{"compound": "Ba1 Ga4 Se7", "space_group": "Pc, monoclinic", "method": "HSE06", "volume [Å³/atom]": 27, "measured": "volume = 26.01 Å³/atom (93 K, diffraction)"}
{"compound": "hexagonal perovskite Ba5Nb4O15", "method": "r2SCANh", "volume [Å³/atom]": 14, "measured": "volume = 14.28 Å³/atom (298 K, diffraction)"}